SrPdSn3 (I4mm): theory against experiment

Lattice constant c
- experiment: 11.23 Å (diffraction)
- experiment: 11.252 Å (X-ray powder diffraction)
- calculated, r²SCAN: 11.28 Å

Volume
- experiment: 25.77 Å³/atom (diffraction)
- calculated, PBEsol: 25.72 Å³/atom
- calculated, PBE: 27.04 Å³/atom
- calculated, r2SCAN+rVV10: 25.93 Å³/atom
- calculated, r²SCAN: 26.34 Å³/atom
- calculated, r2SCAN+rVV10+SOC: 25.94 Å³/atom
- calculated, HSE12: 26.08 Å³/atom
- calculated, OFR2: 25.77 Å³/atom
- calculated, AM05: 25.75 Å³/atom
- calculated, PET-OMat-S (machine-learned potential): 27.08 Å³/atom
- calculated, LDA: 24.9 Å³/atom
- calculated, HSE06: 26.23 Å³/atom

Lattice constant a
- experiment: 4.79 Å (diffraction)
- experiment: 4.793 Å (X-ray powder diffraction)
- calculated, r²SCAN: 4.821 Å